Hg5S4Se (Cm) | PBEsol (remark: without LO-TO splitting) | highest optical phonon frequency at Γ: 280 cm-1
SnHfO<sub>4</sub> (Pmmm, orthorhombic) | r2SCAN (remark: without LO-TO splitting) | highest optical phonon frequency at Γ: 805 cm-1
half-Heusler PtTiGe, +1% uniaxial strain along [001] | WC (remark: without LO-TO splitting) | highest optical phonon frequency at Γ: 241 cm-1
Sc3In2AgSe8 (R3m) | HSE06 (remark: without LO-TO splitting) | highest optical phonon frequency at Γ: 295 cm-1
PbSn<sub>2</sub>GeSe<sub>2</sub>Te<sub>2</sub> (Pm, monoclinic), +1.6% biaxial strain in the (001) plane, other dimensions held | rVV10 (remark: without LO-TO splitting) | highest optical phonon frequency at Γ: 172 cm-1
RhV<sub>4</sub> (C2/m, monoclinic) | HSE06 (remark: without LO-TO splitting) | highest optical phonon frequency at Γ: 318 cm-1
lanthanum lutetium oxide (LaLuO<sub>3</sub>) (Pnma, orthorhombic), +1% biaxial strain in the (001) plane | PBEsol (remark: without LO-TO splitting) | highest optical phonon frequency at Γ: 614 cm-1
TiZrAs (I4/mmm, tetragonal), at 15 GPa | r2SCAN (remark: without LO-TO splitting) | highest optical phonon frequency at Γ: 395 cm-1
carbon dioxide (CO<sub>2</sub>) (I-4m2, tetragonal) | r²SCAN+D3(BJ) (remark: without LO-TO splitting) | highest optical phonon frequency at Γ: 1256 cm-1; vs expt.: CO2 (alpha-CO2 (cubic), Pa-3): highest zone-centre phonon 2344 cm⁻¹ (film, 65 K, infrared transmission spectroscopy)
BSi2As (I-42d), +0.5% biaxial strain in the (100) plane | r2SCAN (remark: without LO-TO splitting) | highest optical phonon frequency at Γ: 748 cm-1
Sn<sub>2</sub>Au<sub>2</sub>La (P2<sub>1</sub>/m, monoclinic) | r2SCAN (remark: without LO-TO splitting) | highest optical phonon frequency at Γ: 180 cm-1
Sn<sub>3</sub>AgAu<sub>4</sub> (Pmm2, orthorhombic), -1% uniaxial strain along [001] | r2SCAN (remark: without LO-TO splitting) | highest optical phonon frequency at Γ: 168 cm-1
CsF6NaSe (P312) | PET-MAD-S 1.6+D3(BJ) (machine-learned potential) (remark: without LO-TO splitting) | highest optical phonon frequency at Γ: 498 cm-1
Pb<sub>2</sub>SrO<sub>2</sub>I<sub>2</sub> (C2/m, monoclinic) | r²SCAN+rVV10 (remark: without LO-TO splitting) | highest optical phonon frequency at Γ: 418 cm-1
Na2In2Se3Te (C2) | r2SCAN (remark: without LO-TO splitting) | highest optical phonon frequency at Γ: 211 cm-1
MgCs<sub>2</sub>I<sub>2</sub>Cl<sub>2</sub> (I4/mmm, tetragonal), -2.25% uniaxial strain along [100], other dimensions held | PBEsol (remark: without LO-TO splitting) | highest optical phonon frequency at Γ: 212 cm-1
AlCu<sub>3</sub>S<sub>4</sub> (I-42m, tetragonal) | PBEsol (remark: without LO-TO splitting) | highest optical phonon frequency at Γ: 424 cm-1
InGaAlAs3 (P63mc) | r2SCAN (remark: without LO-TO splitting) | highest optical phonon frequency at Γ: 370 cm-1
Mg4AuCu (I422) | LDA (remark: without LO-TO splitting) | highest optical phonon frequency at Γ: 298 cm-1
BaMgAg2V2O8 (P-3), +2.25% uniaxial strain along [1-100], other dimensions held | PBEsol (remark: without LO-TO splitting) | highest optical phonon frequency at Γ: 864 cm-1
CsNaMgSe2 (I-4m2) | PET-OMAD-S (machine-learned potential) (remark: without LO-TO splitting) | highest optical phonon frequency at Γ: 271 cm-1
Zn<sub>5</sub>CdTe<sub>6</sub> (R3m, rhombohedral) | Stillinger-Weber (force field) (remark: without LO-TO splitting) | highest optical phonon frequency at Γ: 276 cm-1
RuTiGe (P-6m2, hexagonal) | SevenNet-l3i5 (machine-learned potential) (remark: without LO-TO splitting) | highest optical phonon frequency at Γ: 211 cm-1
SbAlPAs (P-4m2, tetragonal) | r2SCAN (remark: without LO-TO splitting) | highest optical phonon frequency at Γ: 385 cm-1